First-principles data

In experiments on FeSi2 (P4/mmm), the volume is 12.47 Å³/atom (diffraction). When FeSi2 in No. 225 is calculated with DFT-LDA, the V/N is 12.5 Å³/atom. We ran DFT (PBEsol) on Sc2N in P63mc and found that its V/N is 15.7 Å³/atom.